Simulation summary

Calculations on Cl substituting for C in B4C2La in Amm2 (substituted fraction x = 1/8) with PBEsol+D3(BJ) (remark: doubtful: it includes the strain energy of another functional's geometry) yield a substitution energy of 1.64 eV.
Calculations on beta-silicon nitride with HSE06 yield a theoretical smallest direct gap of 5.928 eV. When Si3N4 (Fd-3m) is measured, the band gap is 4.85 eV (powder, soft X-ray emission and absorption).
Calculations on the (010) surface of PdS2 in Pbca (11.2 Å film) with GGA-PBEsol (remark: doubtful) yield a density of states within about 0.2 eV of the Fermi level of 0.222 states/eV per atom.
With LDA, we obtain for a nanosheet of lead(II) selenide (PbSe) in Cmcm (4-layer) an electron affinity of 3.84 eV. Measurements on PbSe (Fm-3m) find an electron affinity of 4.2 eV.
Calculations on InO3Sc in R32 with GGA-PBEsol yield an energy of formation of -2.62 eV/atom.
Calculations on Mg3CdO4 in Pm-3m with PET-OMat-S (machine-learned potential) yield a volume of 11.0 Å³/atom.
Calculations on the (110) β-zinc pyrovanadate surface (15.1 Å thick film) with PW91 yield a theoretical band gap of 2.21 eV.
Calculations on Bi substituting for W in NbS2Se2W in P-6m2 (substituted fraction x = 1/4) with LDA (remark: doubtful: it includes the strain energy of another functional's geometry) yield a substitution energy of 4.61 eV.
With SevenNet-0 (machine-learned potential), we obtain for AgCl4Cs2Li in P4mm a volume of 31.5 Å³/atom.
Calculations on the (10-10) Ni2Pd surface in P-3m1 (9.1 Å thick film) with r²SCAN yield a density of states within about 0.2 eV of the Fermi level of 0.973 states/eV per atom, a spin polarisation near the Fermi level of -65.27 % and a largest spin moment on one atom of 0.931 μB.
Calculations on a neutral Ca-site vacancy in BiCa6N2Si in Fm-3m (supercell size: 40 atoms, reference: pure elements) with rev-vdW-DF2 (remark: doubtful: it includes the strain energy of another functional's geometry) yield a defect formation energy of 3.97 eV.
Calculations on a nanosheet of ordered ThSe0.5S2.5 in Pm (1 monolayer) with r2SCAN+D3(BJ) yield a mean distance to the nearest neighbour of 2.508 Å, a height between the outermost atoms of 6.433 Å, a lattice constant a of 4.154 Å and a lattice constant b of 5.456 Å.